NaBi2Sb3O11 (Pn-3): theory against experiment

### Volume
| source | value | notes |
|---|---|---|
| r²SCAN | 12.71 Å³/atom | calculated |
| lab | 12.58 Å³/atom | 293 K, diffraction |